formula & symmetry & case & measured & functional & remark & result \\
\hline
trigonal LiAg$_{2}$TlSe$_{2}$ & P$\bar{3}$m1, trigonal & - & - & HSE06 & - & volume 23.3 Å³ per atom \\
tetragonal BaCdAsF & P4/nmm, tetragonal & - & - & r²SCAN & without LO-TO splitting & top optical phonon 257 cm⁻¹ \\
Ti2GeN & P63/mmc & - & - & r²SCAN & - & density of states within about 0.2 eV of the Fermi level 0.506 states/eV per atom \\
beta-zinc pyrovanadate & - & -4.5% biaxial strain in the (001) plane & unstrained Zn2V2O7 (C2/m): volume = 12.71 Å³/atom (diffraction) & PET-OMat-S (machine-learned potential) & - & volume 12.4 Å³ per atom \\